We ran r2SCAN meta-GGA on TaWTcC2N [Amm2] and found that its theoretical band gap Eg is 0.00 eV.

We ran r2SCAN meta-GGA on CaIrO3 [P21/c] (no spin) and found that its theoretical band gap Eg is 0.56 eV. In the lab, CaIrO3 (post-perovskite, Cmcm) shows a band gap of 0.34 eV (resistivity).